DFT results

monoclinic SnBr₂ in C2/m, monoclinic (uniaxially strained by -1.5% along [100]) was studied in LDA, where its theoretical bandgap energy equals 1.62 eV. In experiments on unstrained SnBr2 (Pnma), the band gap is 3.4 eV.
trigonal PtNiSi in P3m1, trigonal (uniaxially strained by +3.6% along [11̄00]) was studied in HSEsol, where its theoretical bandgap energy equals 0.00 eV. In experiments on unstrained PtNiSi (P-62m), the band gap is 0 eV (metallic, no gap).
Within GW (G0W0 from HSE06), trigonal Al₂BP₃ in P3m1, trigonal is found to have a theoretical bandgap energy of 2.06 eV.
orthorhombic BaZrAu₂Ga₂ in Amm2, orthorhombic was studied in optB88-vdW, where its theoretical bandgap energy equals 0.00 eV.
tetragonal LaTaO₄ in I4₁/a, tetragonal was studied in HSE06, where its theoretical bandgap energy equals 6.35 eV.
Within optB88-vdW, Al2Y in I4/mmm is found to have a theoretical bandgap energy of 0.00 eV. Experiment gives Al2Y (Fd-3m) a band gap of 0 eV (a metal, no gap).
Within LDA, monoclinic KAlSeS in C2, monoclinic is found to have a theoretical bandgap energy of 2.67 eV.
Within SOGGA, hexagonal InNiSe₂ in P6̄m2, hexagonal is found to have a theoretical bandgap energy of 0.00 eV.